With r²SCAN, we obtain for tetragonal GeSiC (I4̄m2) a cell volume per atom of 14 Å³/atom.
Calculations on tetragonal Hf₂GeSiO₈ (P4̄m2) (+1.5% (001) biaxial strain) with GGA-PBEsol yield a strain perpendicular to the (001) plane of -1.494 %.
With MACE-MPA-0 (machine-learned potential), we obtain for Pb4Cu4TeSSe4 (P-1) (-1.2% biaxial strain in the (100) plane) a cell volume per atom of 24 Å³/atom.
Experimentally, WSi2 (hexagonal, P6222) has a band gap of 0.4 eV (film, thermal gap from intrinsic region above 800 K, metastable phase, sheet resistivity vs temperature). Calculations on C40 tungsten disilicide with vdW-DF2 (remark: doubtful: the gap is so narrow that the bands may be crossed or inverted) yield a calculated bandgap energy of 0.0 eV.
Calculations on monoclinic As₃AuO₆ (C2/m) (at 2 GPa) with GGA-PBEsol yield a cell volume per atom of 13 Å³/atom.
Calculations on rhombohedral SrTl₂As₂ (R3̄m) with r²SCAN yield a formation enthalpy of -0.5 eV per atom.
With v2-sregTM, we obtain for cubic TaCoNiGa (F4̄3m) (fixed TaCoNiAl cell) an average DOS within approximately ±0.2 eV of the Fermi level of 0.757 states/eV per atom, an avg. Fermi velocity v_F of 2.664 10⁵ m/s, an electron spin polarization in an energy window around E_F of -55.60 % and a highest spin moment of any atom of 0.933 Bohr magnetons.
Calculations on trigonal FeAu₂In₂ (P3̄m1) with r²SCAN yield a cell volume per atom of 20 Å³/atom.
As measured, CaO (Fm-3m) has a smallest direct gap of 6.88 eV (NaCl type, single crystal, 2 K, direct gap at X point). Calculations on rock salt calcium oxide (Fm3̄m) with PBE0 yield a calculated smallest valence-to-conduction band gap at the same k-point of 6.474 eV.
With r²SCAN, we obtain for tetragonal BaIr₂B₂ (I4/mmm) a calculated bandgap energy of 0.0 eV.
Calculations on β-oxygen ((0001)-plane biaxial strain: +2%, cell clamped out of plane) with TM yield a net spin moment of 1.0 μB per atom.
With r2SCAN+rVV10, we obtain for monoclinic Ge₂SeTe (Cm) a cell volume per atom of 26 Å³/atom.
With PET-OMat-S (machine-learned potential), we obtain for tetragonal TiNbN (P4/nmm) (fixed ZrNbN cell) a modulus of rigidity (Hill average) of 56.49 GPa, an E_Hill of 147.0 GPa, an elastic stiffness c11 of 181.8 GPa, an elastic stiffness c12 of 49.81 GPa, an elastic stiffness c13 of 104.2 GPa and an elastic stiffness c33 of 305.9 GPa.
Calculations on tetragonal Mg₃Cd₂ZnTe₆ (P4̄m2) with PET-OMAD-S (machine-learned potential) yield a K_0 of 38 GPa.
With PBEsol+DMFT, we obtain for monoclinic Ni₃Pd₃InSn (Pm) (+1% (010) biaxial strain) a maximum PM-phase persistent d-shell moment of 0.262 Bohr magnetons, a largest instantaneous d-shell magnetic moment of 1.007 Bohr magnetons and a mass enhancement m*/m of 1.813.
Calculations on tetragonal Ti₂CoCu (I4/mmm) with r²SCAN yield a formation enthalpy of -0.1 eV per atom.
With HSE, we obtain for rhombohedral PtNi₂Si₄ (R3̄m) a softest optical mode frequency at q = 0 (negative if unstable) of 72.55 cm-1.
Calculations on monoclinic RbLiPb₂S₃ (Cm) with PET-MAD-S 1.6 (machine-learned potential) (remark: doubtful: it relaxed to a cell whose proportions differ from the given one's by over 8%) yield a formation enthalpy of -1.0 eV per atom.
Calculations on cubic H₈N₂ClF (F4̄3m) with HSE yield a cell volume per atom of 8 Å³/atom.
Calculations on tetragonal MgLa₂NiIn (P4/mmm) with r2SCAN+SOC yield a cell volume per atom of 28 Å³/atom.
Calculations on cubic LiVRuSi (F4̄3m) with SG4 yield a K_0 of 194 GPa.
Calculations on monoclinic Cd₄SnSiO₈ (P2/m) with optB88-vdW yield a formation enthalpy of -1.7 eV per atom.
Calculations on monoclinic C₄H₉N₅ (C2/c) with HSE06+D3 yield a d_min(H–first shell) of 1.065 Å and a d_max from H to its first coordination shell of 1.092 Å.
Calculations on cubic NbLi₇ (Fm3̄m) with r²SCAN (remark: doubtful: the cell is unstable against strain in DFT) yield an elastic stiffness c11 of 8.15 GPa, an elastic stiffness c12 of 28.06 GPa and an elastic stiffness c44 of 18.03 GPa.
When Sb2Se3 (Pnma) is measured, the volume is 26.92 Å³/atom (diffraction). Calculations on orthorhombic antimony selenide with r2SCAN+D3(BJ) yield a cell volume per atom of 28 Å³/atom.
Calculations on trigonal RbHgTlCl₆ (P312) (fixed CsHgTlCl₆ cell) with PET-OMAD-S (machine-learned potential) yield a modulus of rigidity (Hill average) of 3.37 GPa, an E_Hill of 9.19 GPa, an elastic stiffness c11 of 20.25 GPa, an elastic stiffness c12 of 13.32 GPa, an elastic stiffness c13 of 4.91 GPa and an elastic stiffness c33 of 16.54 GPa.
Calculations on monoclinic Hf₂W₂C₃ (C2/m) with SG4 (remark: doubtful: it includes the strain energy of another functional's geometry) yield a formation enthalpy of -0.6 eV per atom.
Calculations on Au2InBi2 (P21/m) with GGA-PBEsol yield a formation enthalpy of -0.1 eV per atom.
With GGA-PBEsol, we obtain for tetragonal Zr₇Mo (P4/mmm) a cell volume per atom of 21 Å³/atom.
Experimentally, C5H9NO3S (P1) at ambient pressure has a volume of 9.70 Å³/atom (298 K, diffraction). With optB88-vdW, we obtain for triclinic C₅H₉NO₃S (P1) (at 1.5 GPa) a cell volume per atom of 8 Å³/atom.
With BEEF-vdW, we obtain for monoclinic HfTa₂Pt₂S₁₀ (C2/m) (remark: doubtful: it includes the strain energy of another functional's geometry) a formation enthalpy of -0.8 eV per atom.
Calculations on trigonal In₄As (P3̄m1) with GGA-PBEsol yield a mass density of 7.324 g/cm3, a mean nearest-neighbour distance of 3.094 Å, a unit-cell parameter a of 3.336 Å, a cell parameter along the c axis of 12.56 Å and an average distance from the As site to its 12 nearest neighbors of 3.151 Å.